Simulation summary

At the r2SCAN+U level, monoclinic MoFeNa2O4 in P2/m, monoclinic shows a calculated minimum direct band gap of 1.81 eV.
According to r²SCAN, trigonal Co3ScBa in P3m1, trigonal has an enthalpy of formation of -0.12 eV/atom.
At the r2SCAN+rVV10 level, trigonal VRhTe2 in P-3m1, trigonal shows a maximum local moment m_max of 2.34 Bohr magnetons, a saturation magnetization of 0.00 T, an unsigned degree of spin polarisation at E_F of 0.00 % and a lowest energy among non-FM spin configurations, referenced to FM of -10 meV per magnetic atom.
According to r²SCAN, rhombohedral CuNi3Co3 in R-3m, rhombohedral (remark: the magnetic order is undecided) has a maximum local moment m_max of 1.94 Bohr magnetons, a saturation magnetization of 1.18 T, an unsigned degree of spin polarisation at E_F of 59 % and a lowest energy among non-FM spin configurations, referenced to FM of 0.0 meV per magnetic atom.
At the r²SCAN level, BaNi3Se4 in P21/m shows a net magnetization of 0.00 μB per atom.
According to r²SCAN, orthorhombic GaFeBaO4 in Cmc21, orthorhombic has a G of 34 GPa and a modulus of elasticity of 88 GPa.
According to r2SCAN+rVV10, trigonal MnCr2(20-21) in P-3m1, trigonal has an E_surf of 2.01 J m⁻².
At the r2SCAN+DMFT at 600 K with a fixed double counting, paramagnetic level, orthorhombic NiCo3 in Pmmn, orthorhombic (double counting: fixed, bands: r2scan, kelvin: 600) shows a PM-state E_gap (DMFT) of 0.0 eV, a largest long-lived local moment of the paramagnet along a single axis from dynamical mean-field theory of 0.73 Bohr magnetons and a largest single-axis instantaneous local moment from dynamical mean-field theory of 1.58 Bohr magnetons.
At the r2SCAN+rVV10 level, the (110) surface of Li3NbTe4 in P-43m (remark: perhaps lowered by a distortion) shows an E_surf of 0.30 J m⁻².
At the r²SCAN level, triclinic NbAlO3 in P-1, triclinic shows a net magnetization of 0.00 μB per atom.
According to r²SCAN, Ta2Ir6C in Fm-3m has an enthalpy of formation of -0.29 eV/atom.
According to r²SCAN, CaZn2CoTe4 in R-3m has a volume of 26.9 Å³ per atom.
At the r²SCAN level, orthorhombic Ga3Hf2 in Fdd2, orthorhombic shows a volume of 17.4 Å³ per atom. In experiments on it, the volume is 17.53 Å³/atom (diffraction).
According to r²SCAN, monoclinic CuRh2Mo in P21/m, monoclinic has a density ρ of 11.18 g cm⁻³, an E_compound − E_competing phases of 25 meV/atom, a cohesive energy per atom of 5.27 eV/atom and a N(E_F) of 0.61 per eV per atom.
According to r2SCAN+rVV10, monoclinic RuRhBiO6 in P21/c, monoclinic (spin polarization neglected) has a volume of 11.6 Å³ per atom.
According to r²SCAN, monoclinic MgLiGe3N5 in Cc, monoclinic (spin polarization neglected) has a volume of 11.2 Å³ per atom.